First-principles data

crystal & symmetry & system & functional & remark & result & observed \\
\hline
K$_3$NO$_4$(001) surface & Pnma, No. 62 & - & DFT-r2SCAN & may be polar & surface energy γ 0.44 J/m2 & - \\
TlSe-type TlInS$_2$ & - & temperature: 300, grain: 20, mass of: In, mass: 300.0 & Boltzmann equation in r²SCAN+rVV10, with In's mass set to 300 & - & relative coherence contribution to the lattice thermal conductivity at 300 K (BTE, r2SCAN, one element's mass changed) 13.37 %; relative weight of four-phonon processes in the scattering of heat-conducting phonons at 300 K after changing the mass of one atomic species (r2SCAN Boltzmann transport) 31.8 %; phonon mean free path at 50% cumulative lattice thermal conductivity at 300 K (BTE, r2SCAN, one element's mass changed) 4.0 nm; r2SCAN phonon thermal conductivity in the a direction at 300 K from Boltzmann transport theory with one element's mass artificially altered 0.42 W/(m K); phonon thermal conductivity along the b axis at T = 300 K from r²SCAN Boltzmann transport calculations with the mass of one atomic species modified 0.42 W/(m K); r²SCAN Boltzmann transport lattice thermal conductivity κ$_{lat}$ along c at 300 K with an artificial mass for one element 1.57 W/(m K) & - \\
wurtzite ZnSe & P63mc & - & DD-RSH-CAM with spin-orbit coupling & - & computed band gap E$_g$ 3.02 eV & band gap 2.8 eV (wurtzite, 300 K, direct) \\
SnTe & Cmcm, No. 63 & - & r²SCAN+rVV10 & - & volume 31.7 Å3/atom & SnTe (Fm-3m): volume 31.55 Å³/atom (diffraction) \\